DFT results

Task: estimate the r2SCAN+D4 result for In2Al5Sb4As3 (space group R3m) (at 2 GPa).
Answer: atomic volume 27.0 Å3/atom

Task: estimate the PET-OMAD-S (machine-learned potential) result for ordered Hf0.5Zr0.5PdCuAl (space group P-4m2).
Answer: E_f -0.60 eV per atom

Q: What does DFT (PBEsol) give for ordered Cs1.5Rb0.5Te (space group P-4m2) ((001) biaxial strain, ε = +1.5%)?
A: The atomic volume is 56.0 Å3/atom.

Task: estimate the DFT (PBEsol) result for Na2AgI3 (space group Immm).
Answer: E_f -1.03 eV per atom

Q: What does rVV10 give for arsenic monoxide (space group P-1)?
A: The density of states within about 0.4 eV of the Fermi energy is 0.138 states/eV per atom and the largest normal-mode wavenumber at the simulation cell's Brillouin-zone center is 525.0 cm⁻¹.

Q: What does r2SCAN+SOC give for Ag2TiCrS4 (space group P2/m) (remark: doubtful)?
A: The density of states within about 0.2 eV of the Fermi energy is 0.263 states/eV per atom, the highest spin moment of any atom is 2.855 μ_B and the maximum magnitude of the site-projected orbital moment is 0.019 μ_B.

Q: What does PBEsol+D3(BJ) give for RbKMg2As2 (space group P4mm)?
A: The m_e* is 0.15 m_e.

Q: What does GW (G₀W₀@PBE) give for TlSb2O4Br (space group P4/mmm)?
A: The strong optical absorption onset E_onset at 10 μm⁻¹ is 2.803 eV, the R(589 nm) is 20.77 %, the RI at 589 nm is 2.675, the imaginary part of the refractive index at 589 nm is 0.000, the RI at 193 nm is 2.391 and the imaginary part of the refractive index at 193 nm is 1.923.

Task: estimate the DFT (PBEsol) result for NaAcSbH (space group P-6m2).
Answer: lowest zone-center optical phonon frequency (negative if imaginary) 67.83 cm⁻¹

Task: estimate the DSH result for CaTlSeCl (space group R3m).
Answer: theoretical energy gap 3.79 eV

Task: estimate the DFT (r2SCAN) result for BiGaO3 (space group Pcca) (uniaxially strained by -2.4% along [001]) (remark: without LO-TO splitting).
Answer: top zone-centre optical mode 740 cm⁻¹

Task: estimate the DFT (r2SCAN) result for GaAlN2 (space group Cm) (+2.25% uniaxial strain along [100]).
Answer: lowest zone-center optical phonon frequency (negative if imaginary) 158.6 cm⁻¹, relative permittivity ε_r (electronic contribution, averaged over directions) 4.803 and long-wavelength index of refraction (isotropic average) 2.192
In the lab, Al0.5Ga0.5N (alloy, P63mc) shows an electronic permittivity of 4.4 (film, in the basal plane, infrared ellipsometry).